First-principles data

compound; space group; functional; result; experiment
Bi4Au3Gd3; I-43d, no. 220; DFT (r2SCAN); calculated least direct gap 0.50 eV; -
Li4Mn2AgAs3; Imm2; hybrid DFT (HSE06); "calculated least direct gap 1.62 eV; density 4.49 g/cm³"; -
NaBa2ScO2(O2)2; C2; DFT (r2SCAN); calculated least direct gap 3.72 eV; -
Mg3InGaO6; R3m; hybrid DFT (HSE06); calculated least direct gap 3.89 eV; -
melilite-type MnBa2Si2O7; -; DFT (r2SCAN); calculated least direct gap 2.80 eV; -
AlTlSiTe4; I222, no. 23; hybrid DFT (HSE06); calculated least direct gap 1.91 eV; -
Sn2ClF7; P4mm; hybrid DFT (HSE06); calculated least direct gap 3.82 eV; -
TiHf2N4; R3m, no. 160; hybrid DFT (HSE06); calculated least direct gap 2.47 eV; -
Sn2GeTe3; P-3m1, no. 164; hybrid DFT (HSE06); calculated least direct gap 0.28 eV; -
CuNaSe; P4/nmm, no. 129; hybrid DFT (HSE06); "calculated least direct gap 1.19 eV; density 4.80 g/cm³"; -
Ca3Y4Te5Br8; C2/m; DFT (r2SCAN); calculated least direct gap 1.31 eV; -
Cu3Y2O6; C2/m, no. 12; DFT (r2SCAN); calculated least direct gap 1.00 eV; -
Sr2VO(PO4)2; Cc; r2SCAN+U; calculated least direct gap 1.41 eV; -
NbLi3O4; Pmn21, no. 31; DFT (r2SCAN); calculated least direct gap 5.95 eV; -
ZrLa2CaO6; Ibca, no. 73; hybrid DFT (HSE06); calculated least direct gap 4.42 eV; -
MoSi3N4F4; P-3, no. 147; r2SCAN+rVV10; calculated least direct gap 1.90 eV; -
K2NiF4-type ZrBa2S4; -; hybrid DFT (HSE06); calculated least direct gap 1.53 eV; -
NaMn4AsS3; Pmm2; DFT (r2SCAN); calculated least direct gap 1.27 eV; -
BaSi2O2N2; Cmc21; hybrid DFT (HSE06); calculated least direct gap 4.48 eV; -
Gd2LiSbO6; P21/c, no. 14; DFT (PBE); calculated least direct gap 3.41 eV; -
AlLiH4; C2221, no. 20; hybrid DFT (HSE06); calculated least direct gap 6.54 eV; -
NaBiGa2O6; R3; hybrid DFT (HSE06); calculated least direct gap 2.31 eV; -
CrCuS2; R3m, no. 160; hybrid DFT (HSE06); calculated least direct gap 2.21 eV; CrCuS2 (R3m): smallest direct gap 1.21 eV (nanostructure, UV-vis-NIR absorption)
ZrPbF8; P422, no. 89; hybrid DFT (HSE06); calculated least direct gap 4.41 eV; -